Within r²SCAN, Ba9La2Ti12O36 (P3m1, no. 156) is found to have a least principal strain coefficient in a field along the polar axis of 6.5 pC/N, a largest coupling of a shear thickness vibration of 74.7 %, a largest transverse coefficient e31,f of a clamped film of 15.46 C/m² and a largest harvesting figure e31,f²/ε of 92.7 GPa.

Li2W4O8I3Br7 (P-1, no. 2) was studied in r2SCAN+rVV10, where its shear modulus equals 12 GPa and its Young's modulus equals 30 GPa.

CuAu3Ga4Al4 (P-43m, no. 215) was studied in r²SCAN, where its volume equals 17.6 Å³ per atom.

CaNiBN (P4/nmm, no. 129) was studied in a calculation of the electrons' pair interaction (RPA screening on LDA's bands, with Morel-Anderson retardation), where its Coulomb repulsion μ* for phonons of 25 meV equals 0.08.

Within r2SCAN+rVV10, Y5Ru2Bi (I4/mcm, no. 140) is found to have an energy of formation of -0.51 eV per atom.

Within r2SCAN+rVV10, zinc blende InAs (110) is found to have an ionization potential of 5.10 eV. In the lab, the (110) surface of InAs (F-43m) shows an ionisation energy of 5.42 eV ((110) face).

Within r²SCAN, ScTiN2 (R-3m, no. 166) (spin-orbit: if heavy) is found to have a resistivity at 300 K of a square wire 8 nm wide in r2SCAN, with any correction for spin-orbit coupling of 28.8 μΩ cm and a product of density and phonon-limited resistivity at 300 K of 74.4 μΩ cm g/cm³.

Within r²SCAN, K2SeS4 (C2/c, no. 15) is found to have a density of 2.25 g/cm³, an energy above competing phases of 12 meV/atom and a cohesive energy of 2.98 eV/atom.

Hf3NiGe3 (C2/m, no. 12) was studied in r²SCAN, where its phonon-limited resistivity at 300 K along the best direction in r2SCAN equals 61.90 μΩ cm.

GaGe2Si2As (P3m1, no. 156) was studied in r²SCAN, where its calculated least direct gap equals 1.16 eV.

Within r2SCAN+rVV10, SnBi8Se (I4, no. 79) is found to have a volume of 33.6 Å³ per atom.

Within Boltzmann transport at a constant relaxation time (r2SCAN's bands fitted to HSE06's, with spin-orbit coupling), In4Te2S (Pnnm) (temperature: 600, bands: hse06, doping: 19) is found to have a Seebeck coefficient with 10¹⁹ holes per cm³ at 600 K from the bands alone of 326 μV/K, a conductivity mass with 10¹⁹ holes per cm³ at 600 K of 0.58 mₑ, a complexity factor with 10¹⁹ holes per cm³ at 600 K of 1.2, a peak power factor with holes at 600 K for 10 fs of 9.0 μW/(cm K²), a peak power factor with holes at 600 K for 10 fs along the best axis of 11.3 μW/(cm K²) and a ratio of the best axis's peak power factor with holes at 600 K to the worst axis's at that doping of 1.7.